Simulation summary

With r2SCAN, we obtain for Rb2CuCr4O14·2H2O in P-1 a mean phonon frequency (Rb) of 71 cm-1, a mean phonon frequency (Cu) of 193 cm-1, a mean phonon frequency (Cr) of 431 cm-1, a mean phonon frequency (O) of 431 cm-1 and a mean phonon frequency (H) of 1662 cm-1.
With r2SCAN+rVV10, we obtain for TaSe2 in P-6m2 a mean phonon frequency of 163 cm-1, a Debye temperature of the mean phonon frequency of 313 K, a widest phonon gap of 9 cm-1, a zero point energy of 30.3 meV/atom and an isochoric specific heat at 298 K of 0.208 J/(g K). In experiments on TaSe2 (1T, commensurate CDW (star-of-David), triclinic AC stacking, P-1), the Debye temperature is 206 K (single crystal, calorimetric, specific heat).
Calculations on BaCu2(AsO4)2 in P21/c with r2SCAN yield a mean phonon frequency (Ba) of 89 cm-1, a mean phonon frequency (Cu) of 194 cm-1, a mean phonon frequency (As) of 324 cm-1 and a mean phonon frequency (O) of 453 cm-1.
Calculations on Ti5P3 in P63/mcm with r2SCAN yield a mean phonon frequency (Ti) of 232 cm-1 and a mean phonon frequency (P) of 308 cm-1.
With r2SCAN, we obtain for IrTaO4 in I41md a mean phonon frequency (Ir) of 189 cm-1, a mean phonon frequency (Ta) of 167 cm-1 and a mean phonon frequency (O) of 496 cm-1.
With r2SCAN+rVV10, we obtain for wurtzite InSb a mean phonon frequency (In) of 114 cm-1 and a mean phonon frequency (Sb) of 122 cm-1.
Calculations on C9H6N12S4Zn4 in R3m with r2SCAN+rVV10 yield a mean phonon frequency (Zn) of 179 cm-1, a mean phonon frequency (C) of 855 cm-1, a mean phonon frequency (N) of 698 cm-1, a mean phonon frequency (H) of 1663 cm-1 and a mean phonon frequency (S) of 242 cm-1.
With r2SCAN, we obtain for Sc5GeTe4 in I4/m a mean phonon frequency (Sc) of 168 cm-1, a mean phonon frequency (Ge) of 166 cm-1 and a mean phonon frequency (Te) of 109 cm-1.
With r2SCAN+rVV10, we obtain for BeCd3Te4 in P-43m a mean phonon frequency (Cd) of 97 cm-1, a mean phonon frequency (Be) of 381 cm-1 and a mean phonon frequency (Te) of 110 cm-1.
Calculations on Nb3Te4 in P63/m with r2SCAN+rVV10 yield a mean phonon frequency (Nb) of 170 cm-1 and a mean phonon frequency (Te) of 129 cm-1.
With r2SCAN+rVV10, we obtain for Sr2OTe in P4/nmm a mean phonon frequency (Sr) of 125 cm-1, a mean phonon frequency (O) of 331 cm-1 and a mean phonon frequency (Te) of 86 cm-1.
Calculations on NaO2 in Pnnm with r2SCAN yield a mean phonon frequency (Na) of 188 cm-1 and a mean phonon frequency (O) of 352 cm-1.